Simulation summary

LDA predicts that Ga3AlP3Sb (P3m1, trigonal) (+3% biaxial strain in the (10-10) plane, other dimensions held) has a calculated band gap of 0.0 eV. PBE gives Al4As3PO16 (I-4) (+3% uniaxial strain along [001], other dimensions held) a calculated band gap of 4.2 eV. PBE0 predicts that InAl2As3 (P3m1) (+2.4% uniaxial strain along [0001], other dimensions held) has a calculated band gap of 2.0 eV. rVV10 gives W4Se5Te3 (Cm, monoclinic) (+1.6% biaxial strain in the (100) plane) a calculated band gap of 0.6 eV. PBEsol gives TiGeSi (Fdd2, orthorhombic) (+0.5% uniaxial strain along [010]) a calculated band gap of 0.0 eV. When SiO2 (quartz, P3121) at ambient pressure is measured, the band gap is 9.3 eV (single crystal, 298 K, indirect). HSE06@PBE predicts that SiO2 (P6322, hexagonal) (at 4 GPa) has a calculated band gap of 7.4 eV. When GaN (P63mc) is measured, the band gap is 3.39 eV (bulk). PBE predicts that wurtzite GaN has a calculated band gap of 1.9 eV. In experiments on CdS (P63mc), the band gap is 2.58 eV (at 1.3 K). GW (G₀W₀@PBE) gives rock salt CdS (Fm-3m, cubic) a calculated band gap of 0.9 eV. PBE gives Ru4GeSi3 (P21, monoclinic) (at 10 GPa) a calculated band gap of 0.2 eV. Experimentally, Ge2Sb2Te5 (P-3m1) has an optical gap of 0.5 eV (hexagonal). HSE06@PBE predicts that hexagonal Ge2Sb2Te5 (P-3m1) has a calculated band gap of 0.6 eV. HSE06@PBE predicts that Cd4SSe3 (Cm, monoclinic) has a calculated band gap of 1.5 eV. PBE gives ZnTiCo6C2 (P4/mmm, tetragonal) a calculated band gap of 0.0 eV.